First-principles data

## ordered Hf₀.₅Ti₀.₅O₂ (P4̄m2), at 20 GPa
PBE0 results
calculated band gap: 4.72 eV
experiment: Hf0.5Ti0.5O2 (orthorhombic, Pbcn): optical gap 3.42 eV (film, annealed, indirect allowed transition, XPS Hf:Ti 0.38:0.62, optical absorption)

## PtNiGe₂ (Pmn2₁), -0.5% biaxial strain in the (001) plane
r2SCAN results
calculated band gap: 0.00 eV

## PbSn5C6 (P3m1)
PBEsol+D3 results
calculated band gap: 0.58 eV

## WMoS4 (Pm)
r2SCAN+rVV10 results
calculated band gap: 0.00 eV
experiment: WMoS4 (alloy, P63/mmc): band gap 1.4 eV (photoluminescence at ambient conditions)

## SiGe (Ama2), +1% uniaxial strain along [010]
PBE results
calculated band gap: 0.38 eV
experiment: Si0.5Ge0.5 (alloy, amorphous): optical gap 1.45 eV (film, hydrogenated a-Si,Ge:H, about 50 at.% Ge, glow discharge, Tauc plot)

## 2H-gallium(III) antimonide, -1.2% uniaxial strain along [11-20]
PBE+D3 results
calculated band gap: 0.00 eV
experiment: GaSb (P63mc): band gap 0.84 eV (nanostructure, monochromated valence EELS onset)

## Pb2O3 (Cmcm), +2% uniaxial strain along [100], other dimensions held
PBEsol results
calculated band gap: 0.82 eV

## hexagonal LiO (P63/mmc), -0.5% uniaxial strain along [11-20]
HSE06@PBE results
calculated band gap: 4.41 eV
experiment: unstrained LiO (P63/mmc): optical gap 3.0 eV (powder, 295 K, UV/Vis diffuse reflectance)

## tin(IV) oxide (SnO₂) (P3₂21)
HSE03 results
calculated band gap: 3.08 eV
experiment: SnO2 (rutile, P42/mnm): band gap 3.7 eV (0 K)

## ordered W₀.₅Mo₀.₅SeTe (P6̄m2), +1% biaxial strain in the (0001) plane
GLLB-SC results
calculated band gap: 0.91 eV

## Al4AsSb3 (Cm), -0.75% biaxial strain in the (010) plane
PBE0 results
calculated band gap: 2.05 eV

## ordered Mg₀.₃₇₅Zn₀.₆₂₅O (Imm2)
HSE06@PBE results
calculated band gap: 3.32 eV

## ordered InGa₀.₅Al₀.₅O₃ (R3), +2.4% biaxial strain in the (0001) plane
HSE06@PBE results
calculated band gap: 3.18 eV

## ordered NbS₁.₅Te₀.₅ (Pmn2₁)
PBE+D3(BJ) results
calculated band gap: 0.00 eV

## ordered BaZr₀.₅Ti₀.₅O₃ (P4/mmm)
PBE0 results
calculated band gap: 4.36 eV
experiment: BaZr0.5Ti0.5O3 (alloy, Pm-3m): band gap 3.3 eV (diffuse reflectance)

## monoclinic cobalt monogermanide, +3% shear strain between [010] and [100]
PBE results
calculated band gap: 0.00 eV
experiment: unstrained CoGe (P213): band gap 0 eV (metallic, no gap)

## TaNbO₅ (Pmc2₁), +1.2% biaxial strain in the (010) plane
HSE06@PBE results
calculated band gap: 4.55 eV

## AlIn₅As₆ (Cm)
vdW-DF2 results
calculated band gap: 0.00 eV

## TiSn3S8 (Cmmm), at 1.5 GPa
r2SCAN results
calculated band gap: 0.00 eV

## layered perovskite distrontium titanate
r2SCAN results
calculated band gap: 2.44 eV
experiment: band gap 3.33 eV (Ruddlesden-Popper n=1 layered perovskite, tetragonal, powder, UV-Vis diffuse reflectance)

## Hg2TeS (Cm), on the lattice of Cd2TeS
B3LYP results
calculated band gap: 0.58 eV

## h-BN (P63/mmc)
GW (G0W0@PBEsol) results
calculated band gap: 5.11 eV
experiment: band gap 6.4 eV (hexagonal, approximate)

## CsICl2 (R-3m), +1.5% shear strain between [0001] and [1-100]
PBE0@PBE results
calculated band gap: 4.05 eV

## Cd₂PI (R3m)
PBE+D3(BJ) results
calculated band gap: 0.15 eV